Calculated properties

[r2SCAN] Ca2LaCuF8 (101) (space group I4/mmm, #139): surface energy σ = 0.49 J/m²
[r2SCAN] Ti10O13 (010) (space group C2/m, #12): vacuum work function = 2.30 eV
[r²SCAN with the gap of HSE06, with independent particles] LuCu3S3 (space group R-3, #148): largest principal refractive index at 1310 nm = 2.92
[r2SCAN] Y2ZnTe (space group Cmcm, #63): √⟨v_F²⟩ = 3.55 10⁵ m/s, plasma energy along the a direction = 3.29 eV, ω_p (E ∥ b) = 1.70 eV, ħω_p,c = 3.08 eV
[DD-RSH-CAM with spin-orbit coupling] SrCa2O3 (space group P-3m1, #164): theoretical energy by which the lowest direct gap exceeds the band gap with the DD-RSH-CAM functional = 0.31 eV
[HSE06] Sc2SeO6 (space group P212121, #19), temperature: 300: largest eigenvalue of the κ_l tensor at 300 K (HSE06 + BTE) = 3.03 W m-1 K-1, directionally averaged lattice thermal conductivity κ_L of the isotopically pure crystal at 300 K from the HSE06 phonon BTE = 2.89 W m-1 K-1, proportion of heat-carrying phonon scattering due to 4-phonon interactions at 300 K (Peierls-Boltzmann equation, HSE06 hybrid functional) = 6.5 %, phonon mean-free-path at a normalised accumulated thermal conductivity of 0.5 at 300 K (Peierls–Boltzmann equation, HSE06) = 16.3 nm, 300 K lattice thermal conductivity (LTC) along a from the Peierls–Boltzmann equation using HSE06 = 3.03 W m-1 K-1, lattice thermal conductivity along the b axis at 300 K from the Boltzmann transport equation with HSE06 = 2.65 W m-1 K-1
[harmonic phonons in HSE06 (as a correction to r²SCAN's)] MgTeO4 (space group P2/c): HSE06-calculated single-axis √⟨u²⟩ of O at T = 298 K = 0.072 Å, phonon band centre ω_av of O at the HSE06 level = 496 1/cm
[HSE06, on the structure from r²SCANh] wurtzite ZnO (space group P63mc, #186): HSE06 electronic dielectric constant = 3.73; vs observed: electronic permittivity 3.7
[r2SCAN] MgGa2SiN4 (space group I-42m, #121): high-frequency dielectric constant ε_∞ (r2SCAN) = 4.77
[Boltzmann equation in r²SCAN] ordered ZnTe0.5Se0.5 (space group R3m, #160): wave-like tunneling fraction of the lattice thermal conductivity at 300 K from the Boltzmann transport equation with r2SCAN = 0.66 %, max-to-min anisotropy ratio of the phonon thermal conductivity at 300 K from r²SCAN BTE calculations = 1.05, κ_lat along the lowest-conductivity axis (T = 300 K, BTE, r²SCAN) = 10.89 W m-1 K-1, mean relative spectral width of the phonon modes at 300 K from Boltzmann transport theory at the r²SCAN level = 1.05 %, isotropic average of the lattice thermal conductivity at 300 K at the r2SCAN level = 11.2 W m-1 K-1
[r²SCAN+D4] YSb3Te6 (space group P21/m, #11): theoretical density = 6.03 g/cc, signed distance to the hull of all other phases (positive above) = 38 meV per atom
[r2SCAN] AlSiCN (space group P3m1): average sound velocity v_m = 7.69 km s⁻¹, longitudinal sound velocity along the fastest direction = 12.06 km s⁻¹, minimum sound velocity over all directions = 6.25 km s⁻¹, polycrystalline acoustic impedance = 37.3 MRayl, Cahill minimum thermal conductivity κ_min at 300 K = 1.69 W m-1 K-1
[r2SCAN] Ni15O16 (space group R-3m, #166): theoretical density = 6.65 g/cc, signed distance to the hull of all other phases (positive above) = 30 meV per atom, atomisation energy per atom = 4.85 eV per atom, N(E_F) = 0.26 per eV per atom
[HSE06, on the structure from r²SCAN] Tl4Nb2O7 (space group P-3m1, #164): HSE06 electronic dielectric constant = 4.28
[r²SCAN+rVV10] K2SeS2 (space group Cmc21, #36): E_f = -0.97 eV per atom
[HSE06] GdAlO3 perovskite: theoretical minimum direct band gap = 6.83 eV; vs observed: optical gap 7.08 eV (host exciton energy)
[r2SCAN] Ti3Pt2Zn (space group P-3m1), (01-12) surface: vacuum work function = 4.05 eV
[HSE06] PaSbO5 (space group C2/c): theoretical minimum direct band gap = 4.79 eV, theoretical E_g (with SOC) = 4.58 eV, theoretical density = 7.34 g/cc, signed distance to the hull of all other phases (positive above) = -98 meV per atom
[r2SCAN] MgAgAs-type LuAuSn: net magnetization = 0.00 μB/atom
[r2SCAN] HoMg2Co9 (02-21) (space group R-3m, #166): surface energy σ = 1.91 J/m²
[HSE06] NdBiO2Cl2 (space group P4mm, #99): E_f = -2.23 eV per atom
[LDA] SrIr2Sn2 (space group P4/nmm, #129): bulk modulus B = 126 GPa
[Boltzmann equation in r²SCAN, with Al's mass set to 7] Sc2AlN (space group C2/c, #15), temperature: 300, mass of: Al, mass: 7.0: mean relative phonon linewidth at 300 K (BTE, r2SCAN, one element's mass changed) = 1.30 %, off-diagonal share of the phonon thermal conductivity at 300 K from r2SCAN Boltzmann transport with one atomic species assigned a different mass = 3.00 %, relative weight of four-phonon processes in the scattering of heat-conducting phonons at 300 K after changing the mass of one atomic species (r2SCAN Boltzmann transport) = 3.0 %, phonon mean free path at 50% cumulative lattice thermal conductivity at 300 K (BTE, r2SCAN, one element's mass changed) = 81.0 nm
[r2SCAN] Cr3Si-type Nb3Sb (310): surface energy σ = 2.18 J/m²
[PBEsol] NP-LaPdSn (010): vacuum work function = 3.61 eV
[HSEsol] chalcopyrite ZnSiAs2 (space group I-42d, #122): average volume per atom = 21.1 Å³/atom
[Boltzmann equation in r²SCAN, with Hg's mass set to 68.2] ordered Mg0.5Hg0.5SiP2 (space group I-4, #82), temperature: 300, mass of: Hg, mass: 68.2: directionally averaged κ_L at 300 K from the r2SCAN phonon BTE with one element's mass altered = 9.42 W m-1 K-1, maximum directional κ_L at 300 K from the r2SCAN phonon Boltzmann transport equation with one element's mass modified = 9.51 W m-1 K-1, κ_lat along the lowest-conductivity axis (T = 300 K, BTE, r²SCAN, mass of one atomic species changed) = 9.25 W m-1 K-1, ratio of maximum to minimum directional lattice thermal conductivity at 300 K from the Boltzmann transport equation with r2SCAN and an altered atomic mass for one element = 1.03, isotopically pure average lattice thermal conductivity at 300 K (r2SCAN, BTE, one element's mass changed) = 9.51 W m-1 K-1, mean relative phonon linewidth at 300 K (BTE, r2SCAN, one element's mass changed) = 1.10 %
[r²SCAN+U] Ni4SnGeO8 (space group Immm), temperature: 300 (remark: without scattering by spins): largest principal value of the r2SCAN+U BTE lattice thermal conductivity tensor at 300 K = 14.56 W m-1 K-1, average lattice thermal conductivity of the isotopically pure crystal at 300 K (BTE, r2SCAN+U) = 10.64 W m-1 K-1, κ_L along a at 300 K (BTE, r2SCAN+U) = 14.56 W m-1 K-1, lattice thermal conductivity along the b axis at 300 K (BTE, r2SCAN+U) = 8.07 W m-1 K-1, κ_L along c at 300 K (r2SCAN+U, phonon BTE) = 8.71 W m-1 K-1
[r²SCAN+rVV10, for the best-conducting or the mean polarisation] CuS2 (space group Pnnm, #58): lowest plasmon energy (best-conducting or mean polarization) = 2.12 eV
[HSE06] CuAu-I ordered In0.5Ga0.5As (space group P-4m2, #115): theoretical electronic band gap = 0.62 eV; vs observed: In0.5Ga0.5As (alloy, F-43m): band gap 0.72 eV (polycrystal, 300 K, direct, n = 5e16 to 2.5e18 cm-3, photoconductivity)
[r²SCAN+D4, from the Fermi surface] LiZrAs (space group P4/nmm): average Drude plasma frequency = 3.06 eV
[r²SCANh] Ba2Nb2TeO10 (space group Pbca, #61): net magnetization = 0.00 μB/atom